Calculated properties

Calculations on Zr₆CoAl₂ (P6̄2m) with DFT (r2SCAN) yield a crystallographic density Dx of 6.04 g/cc, an E_compound − E_competing phases of 9 meV per atom, a cohesive energy per atom of 5.45 eV atom⁻¹ and a DOS at EF of 0.99 per eV per atom. In the lab, it shows a density of 6.08 g/cm³ (β1-K2UF6 type, X-ray density, X-ray powder diffraction).
With hybrid DFT (HSE06), we obtain for Ag₂HgGeSeS₃ (Cm) an average volume per atom of 24.1 Å3/atom.
Calculations on Rb₂AgErCl₆ (Fm3̄m) with r2SCAN+rVV10 (remark: 4f levels left out) yield a theoretical E_gap of 4.20 eV.
With DFT (r2SCAN), we obtain for CsCl-type GdZn a heat of formation of -0.35 eV atom⁻¹.
Calculations on fergusonite GdNbO₄ with hybrid DFT (HSE06) yield a theoretical E_gap of 5.22 eV. In experiments on it, the band gap is 4.93 eV (monoclinic fergusonite, powder, UV-vis diffuse reflectance).
With DFT (r2SCAN), we obtain for the (100) face of perovskite GdMnO₃ a cation-site NH₃ adsorption energy of -1.12 eV.
With DFT (r2SCAN), we obtain for Ta₄C₅ (I4/m) (remark: the magnetic order is undecided) a total magnetic moment per atom of 0.00 Bohr magnetons per atom.
Calculations on SrTeO₃ (P2₁/c) with a search for surface states (r2SCAN) yield a theoretical in-gap extent of unoccupied surface states below the bulk CBM of 0.03 eV, a theoretical extent of occupied surface states into the band gap of 0.00 eV and a theoretical total in-gap energy width of surface states of 0.03 eV.
With DFT (r2SCAN), we obtain for Al2Se2S (Imm2) an average volume per atom of 24.4 Å3/atom.
With DFT (LDA), we obtain for Ti₁₀Ge₃As₃ (P6̄2m) a G of 64 GPa and a Young's modulus of 168 GPa.
With DFT (r2SCAN), we obtain for TiAl₈C₇ (R3̄m) a G of 122 GPa and a Young's modulus of 299 GPa.
With DFT (r2SCAN), we obtain for Nd2SbO2 (I4/mmm) a G of 34 GPa and a Young's modulus of 88 GPa.
With DFT (r2SCAN), we obtain for SrCuTeF (P4/nmm) a crystallographic density Dx of 5.98 g/cc, an E_compound − E_competing phases of 11 meV per atom and a cohesive energy per atom of 4.33 eV atom⁻¹.
With DFT (r2SCAN), we obtain for WMnPt₆ (P4/mmm) a crystallographic density Dx of 19.27 g/cc, an E_compound − E_competing phases of 11 meV per atom, a cohesive energy per atom of 6.06 eV atom⁻¹ and a DOS at EF of 0.51 per eV per atom.
Calculations on aluminum in an interstitial position in ordered Hg₀.₅Cd₀.₅Te (P4̄m2) with r2SCAN+rVV10 (remark: may include the filling of a band) yield an Al–host binding energy for a single guest atom of -2.10 eV and a single-Al insertion potential of -0.70 V.
Calculations on Y₃InO₆ (Ia3̄) with hybrid DFT (HSE06) yield a theoretical E_gap of 3.99 eV. Experimentally, Y1.5In0.5O3 (alloy, Ia-3) has a band gap of 4.7 eV (film, UV-vis transmission).
Calculations on Cu₃AsO₄ (I4̄2m) with DFT (r2SCAN) yield a total magnetic moment per atom of 0.00 Bohr magnetons per atom.
Calculations on CsTeF5 (Pbcm) with r2SCAN+rVV10 yield a total magnetic moment per atom of 0.00 Bohr magnetons per atom.
Calculations on Mg₅ZnO₆ (C2/m) with hybrid DFT (HSE06) yield a theoretical smallest direct gap of 5.90 eV, a crystallographic density Dx of 4.18 g/cc and an E_compound − E_competing phases of 19 meV per atom.
With the study of adsorption in HSE06+D4 (starting from r2SCAN's structures), we obtain for the (001) face of NaRh₄As₃ (P4/mmm) an adsorption energy of hydrogen from HSE06 with the D4 dispersion correction of 0.08 eV, a CO adsorption energy (HSE06+D4) of -0.47 eV and a HSE06-D4 adsorption energy of H relative to that of CO of 0.55 eV.
Calculations on La3ZnAlS7 (P63) with a calculation of effective masses (r2SCAN on HSE06's structure, without spin-orbit coupling) yield a DOS effective mass of electrons mde of 2.67 m_e, a hole density-of-states effective mass of 1.84 m_e, an average effective mass of holes of 1.34 m_e, a closest approach in energy of the next band to the lowest conduction band in the vicinity of the CBM of 0.11 eV, an effective electron mass mn* in the direction of lowest mass of 0.92 m_e and a m*e along the heaviest axis of 3.03 m_e.
Calculations on hydrogen in an interstitial position in B2 MgPd with DFT (r2SCAN) (remark: in a cell of 8 atoms) yield a H–host binding energy for a single guest atom of -0.17 eV and a change in cell volume induced by one extra hydrogen atom of 4.4 Å3.
Calculations on CaMgTi2O6 (P42mc) with DFT (r2SCAN) yield a crystallographic density Dx of 4.03 g/cc and a cohesive energy per atom of 6.34 eV atom⁻¹.
With DFT (r2SCAN), we obtain for Ag₃Zr₂F₁₄ (P1̄) a highest magnetic moment on any atom of 0.61 μB, a spontaneous magnetization of 0.00 T and an energy advantage of parallel spin alignment over the best alternative arrangement of -40 meV per magnetic atom.